DFT results

cubic Laves phase ThIr2; r²SCAN; formation enthalpy -0.87 eV atom⁻¹ [expt.: formation enthalpy = -234 kJ/mol (high-temperature direct synthesis calorimetry)]
lead zirconium hafnium oxide Pb2ZrHfO6 in P4/mmm, no. 123; GGA-PBE; ρ 8.933 g/cc; average distance from each atom to its closest neighbor 2.252 Å; lattice parameter a 5.897 Å; lattice parameter c 4.170 Å; mean Hf-site bond distance (CN = 6) 2.078 Å
MnFePtCo5 intermetallic in Pmmm, no. 47, -1.2% [001] uniaxial strain; GGA-PBEsol; maximum local spin moment 2.538 μB; strain energy per atom 1.590 meV per atom; uniaxial stress σ (positive in tension) -3.272 GPa
HfZr3O8 in P2; MACE-MPA-0 (machine-learned potential); isotropic shear modulus μ (Hill approximation) 66.37 GPa; VRH-averaged elastic modulus E 174.3 GPa; polycrystalline Poisson's ratio ν (Hill average) 0.313; longitudinal wave speed c_L in a polycrystal 6.246 km s⁻¹; speed of sound (shear waves, polycrystal) 3.260 km s⁻¹; Debye characteristic temperature from elastic data 463.5 K
titanium vanadium oxide TiV3O8 in Cmmm, no. 65; HSE03; maximum local spin moment 0.823 μB
Hf2 O8 Si1 Zr1 in C222, no. 21, using the Hf2ZrTiO8 cell parameters; HSE03; calculated electronic band gap 5.26 eV
W3VS6Se2 in Imm2; rev-vdW-DF2; volume 18.5 Å³/atom
Sr2AlNbO6 in P4/mmm; TPSS; calculated direct band gap 1.142 eV
Hf2Ta3C5 in R-3m; PET-OMat-S (machine-learned potential); bulk modulus K 276 GPa
magnesium cobalt nickel carbide Mg2Co3Ni3C2 in P-4m2, no. 115; LDA; density of states N(E) averaged over approximately E_F ± 0.2 eV 0.622 states/eV per atom
PtCu intermetallic in P4mm, no. 99, -4.5% [100] uniaxial strain; r²SCAN; calculated electronic band gap 0.00 eV
breithauptite (NiSb) in P63/mmc, no. 194, -1% [0001] uniaxial strain; GGA-PBEsol; density of states N(E) averaged over approximately E_F ± 0.2 eV 0.518 states/eV per atom; mean Fermi velocity ⟨v_F⟩ 6.005 10⁵ m/s; strain energy per atom 0.850 meV per atom; uniaxial stress σ (positive in tension) -1.420 GPa